Calculated properties

r2SCAN+rVV10 run on Nb2AlC MAX phase (P63/mmc) finished: formation energy = -0.6 eV/atom
revPBE run on orthorhombic La₂ZrS₅ (lanthanum zirconium sulfide) (Pnma, orthorhombic) finished: formation energy = -1.9 eV/atom
BEEF-vdW, with its ensemble's spread run on monoclinic Sb₂O₅ (antimonic oxide) (C2/c, monoclinic) finished: formation energy = -1.2 eV/atom [experiment: formation enthalpy -993.75 kJ/mol (298 K)]
DFT (LDA) run on hexagonal PbTaSe₂ (lead tantalum selenide) (P-6m2, hexagonal) finished: formation energy = -0.7 eV/atom
PET-OMATPES (a learned potential that was trained on r2SCAN), at its own relaxed structure and not DFT's run on H3PO4 (P21/c) finished: formation energy = -1.6 eV/atom [experiment: formation enthalpy -1279 kJ/mol, or -1.657 eV/atom (monoclinic)]
optB88-vdW run on type-II clathrate Na₃Si₁₇ finished: formation energy = 0.0 eV/atom
B3LYP run on Cu2CoSnS4 (I-42m) finished: formation energy = -0.6 eV/atom
DFT (PBEsol) run on 1T-vanadium(IV) selenide (P-3m1, trigonal) finished: formation energy = -0.7 eV/atom
DFT (PBEsol) run on MnB4 (P21/c) finished: formation energy = -0.3 eV/atom
optB88-vdW run on pyrite-type ruthenia finished: formation energy = -1.2 eV/atom [experiment: RuO2 (P42/mnm): formation enthalpy -305.1 kJ/mol (298 K, Kubaschewski thermochemical tables)]
DFT (LDA) run on MnWO4 (P2/c) finished: formation energy = -2.2 eV/atom [experiment: formation enthalpy -312.5 kcal/mol, or -2.259 eV/atom (298 K, combustion calorimetry)]
revPBE+D3 run on double perovskite tricalcium tungstate finished: formation energy = -2.8 eV/atom [experiment: formation enthalpy -2930 kJ/mol (298 K, thermochemical tables)]
SCAN run on hexagonal Nb₄AlC₃ (niobium aluminum carbide) (P6₃/mmc, hexagonal) finished: formation energy = -0.6 eV/atom
LAK run on monoclinic LuCd₄O(BO₃)₃ (Cm, monoclinic) finished: formation energy = -2.3 eV/atom
DFT (PBEsol) run on cubic Er₃Al₅O₁₂ (erbium aluminium garnet) (Ia-3d, cubic) finished: formation energy = -3.4 eV/atom
vdW-DF2 run on B19 TiPd finished: formation energy = -0.5 eV/atom
SCAN run on CsCu2I3 (Cmcm) finished: formation energy = -0.7 eV/atom
PBE0 run on monoclinic lanthanum orthoniobate finished: formation energy = -3.3 eV/atom
rVV10 run on rhombohedral In(OH)₃ (indium trihydroxide) (R-3, rhombohedral) finished: formation energy = -1.3 eV/atom [experiment: In(OH)3 (Im-3): formation enthalpy -895 kJ/mol (298 K)]
PBE0 run on LaTi2Al20 (Fd-3m) finished: formation energy = -0.3 eV/atom
B3LYP run on Na2In2SiS6 (Cc) finished: formation energy = -1.0 eV/atom
rVV10 run on CrB-type NbB (Cmcm) finished: formation energy = -0.7 eV/atom
MS2 run on tetragonal intermetallic RhGa₃ (P4₂/mnm, tetragonal) finished: formation energy = -0.4 eV/atom [experiment: formation enthalpy -179 kJ/mol (by direct synthesis calorimetry)]
DFT (PBEsol) run on Cs2HgCl4 (Pnma) finished: formation energy = -1.5 eV/atom